Calculated properties

PBEsol gives Ba2PdAuP2 [P-6m2] (at 6 GPa) a unit-cell edge length a of 4.178 Å, a cell length c of 8.922 Å, a crystallographic density Dx of 7.879 g/cm^3, a nearest-neighbor distance averaged over all atoms of 2.687 Å, a shortest Ba nearest-neighbour distance of 3.236 Å and a longest Ba–X distance (X = first-shell neighbor) of 3.335 Å.
MACE-MPA-0 (machine-learned potential) predicts that YPdAgGe2 [I-4m2] has a Hill-averaged shear modulus GH of 31.81 GPa, an isotropic Young's modulus in the Voigt–Reuss–Hill (VRH) scheme of 85.71 GPa, a c11 of 126.2 GPa, a c12 of 66.36 GPa, a c13 of 78.61 GPa and a c33 of 148.2 GPa.
HSE06 predicts that D019 GaTi3 [P63/mmc] (remark: without LO-TO splitting) has a highest-frequency Γ mode without LO–TO splitting of 312 cm⁻¹.
AM05 predicts that RuSi (ruthenium monosilicide) [Pnma] (constrained to the NiSi lattice) has a calculated band gap of 0.00 eV. Experimentally, unstrained RuSi (P213) has a band gap of 0.26 eV (electrical transport).
rMS-RPBEl predicts that Al4PtSi [R-3m] (remark: doubtful: it includes the strain energy of another functional's geometry) has a ΔHf of -0.44 eV per atom.
PET-OMat-S (machine-learned potential) gives AlGaAsSb [Pmm2] (under an applied pressure of 4.5 GPa) an isotropic average of the lattice thermal conductivity tensor at 300 K of 27.77 W/mK and an average lattice thermal conductivity of the isotopically pure crystal at 300 K of 28.24 W/mK.
PBEsol gives WRu4Al3 [P4/mmm] a min. optical phonon freq. at Γ (imag. as negative) of 129.2 cm⁻¹, a basal-plane resistivity due to electron-phonon scattering at 300 K of 9.744 μΩ-cm, an e-ph resistivity at 300 K (I ∥ c) of 12.48 μΩ-cm, an EPC constant λ of 0.176 and an electron mean free path at 300 K of 18.95 nm.
LDA gives CdK2Br4 [C2/m] (remark: doubtful: it relaxed to a cell whose proportions differ from the given one's by over 8%) a volume of 28.9 Å^3/atom.
PET-OMat-S (machine-learned potential) predicts that Ge3SeTe2 [P3m1] (+2.4% biaxial strain in the (0001) plane) has a volume of 27.3 Å^3/atom.
MS1 predicts that TaMo2TiSi4 [Pmm2] (uniaxially strained by +3% along [010]) has a mean density of states in a window of roughly ±0.2 eV centred on EF of 0.425 states/eV per atom, an E_strain of 10.59 meV per atom and a uniaxial stress σ (positive in tension) of 7.993 GPa.
r2SCAN predicts that HfSiO4 (hafnium silicate) [I41/amd] (biaxial ε∥ = -1%, (110) plane) has a calculated lowest direct bandgap of 6.353 eV.
PBEsol gives La2KF7 [Cmmm] (remark: without LO-TO splitting) a highest-frequency Γ mode without LO–TO splitting of 466 cm⁻¹.
PBEsol gives CuGdO2 [P63/mmc] (under an applied pressure of 1.5 GPa) (remark: without LO-TO splitting) a highest-frequency Γ mode without LO–TO splitting of 731 cm⁻¹.
HSE06 predicts that SnC [P42/mnm] has a min. optical phonon freq. at Γ (imag. as negative) of 54.26 cm⁻¹.
PBEsol+DMFT predicts that Co2Pd3Pt3 [Fmmm] has a calculated band gap of 0.00 eV.
PBEsol gives CdZr4Sc [Cmmm] a ΔHf of -0.07 eV per atom.
PBEsol+D3 predicts that Ga2AlBN4 [P-42m] (+1.5% biaxial strain in the (001) plane) has an E_strain of 4.253 meV per atom and an average in-plane normal stress (+ tensile, − compressive) of 4.920 GPa.
LDA predicts that ordered Al0.5Sc0.5N [C2/m] has a calculated lowest direct bandgap of 1.060 eV.
vdW-DF3-opt2 gives VMo2W3 [P4/mmm] a volume of 15.3 Å^3/atom.
PET-OMAD-S (machine-learned potential) gives ZrAl2Ge [I4/mmm] (remark: without LO-TO splitting) a highest-frequency Γ mode without LO–TO splitting of 314 cm⁻¹.
r2SCAN predicts that CoCN2 (cobalt carbodiimide) [R-3m] has a crystallographic density Dx of 4.623 g/cm^3, a nearest-neighbor distance averaged over all atoms of 1.431 Å, a unit-cell edge length a of 2.991 Å, a cell length c of 13.76 Å and an average distance from the Co site to its 6 nearest neighbors of 2.027 Å.
SevenNet-l3i5+D3(BJ) (machine-learned potential) gives AlInPSb [Pmm2] a volume of 27.1 Å^3/atom.
PBEsol predicts that TaRh [P2/m] (remark: without LO-TO splitting) has a highest-frequency Γ mode without LO–TO splitting of 198 cm⁻¹.
SevenNet-l3i5 (machine-learned potential) gives In4AlN5 [Imm2] (+2.4% uniaxial strain along [010]) an E_strain of 3.841 meV per atom and a uniaxial stress σ (positive in tension) of 3.421 GPa.